DFT results

stishovite (silica) (P42/mnm)
functional: BLYP
volume: 8 Å³/atom
lab value: volume 7.77 Å³/atom (diffraction)

orthorhombic calcium titanate, biaxially strained by +2% in the (001) plane
functional: PBEsol
volume: 11 Å³/atom
lab value: unstrained CaTiO3 (Pnma): volume 11.17 Å³/atom (298 K, diffraction)

CaMnGe2O7 (Ama2)
functional: PBE+U
volume: 14 Å³/atom

Zr2HfO6 (I4/mmm)
functional: PBEsol
volume: 11 Å³/atom

Ba2PbSnO6 (P4/mmm)
functional: PBEsol
volume: 15 Å³/atom

Pb2SnSe3 (I4/mmm), under 4 GPa
functional: PBE
volume: 27 Å³/atom

orthorhombic osmium diboride, under 4 GPa
functional: SevenNet-0 (machine-learned potential)
volume: 9 Å³/atom
lab value: OsB2 (Pmmn) at ambient pressure: volume 9.18 Å³/atom (diffraction)

In2ZnO4 (R3m)
functional: PBE
volume: 14 Å³/atom

FeCoSi4 (R-3m), under 10 GPa
functional: rev-vdW-DF2
volume: 12 Å³/atom

Pb2SbVO6 (Amm2), uniaxial [010] strain of +1%
functional: PBEsol
volume: 13 Å³/atom

ordered Si0.5Ge0.5 (P3m1), uniaxial [1-100] strain of +0.5%
functional: GFN1-xTB (tight binding)
volume: 23 Å³/atom

L11 CoPt (R-3m)
functional: PBEsol
volume: 13 Å³/atom
lab value: CoPt (P4/mmm): volume 13.34 Å³/atom (diffraction)

VMo3N4 (P-3m1)
functional: PBEsol
volume: 10 Å³/atom

Ge (Cmcm)
functional: PBE
volume: 26 Å³/atom
lab value: Ge (Fd-3m): volume 22.63 Å³/atom (diffraction)

CdZn2O3 (Cm), uniaxial [100] strain of +1.5%
functional: PET-OMat-S (machine-learned potential)
volume: 14 Å³/atom

Zn3S4 (Fd-3m)
functional: PBE
volume: 19 Å³/atom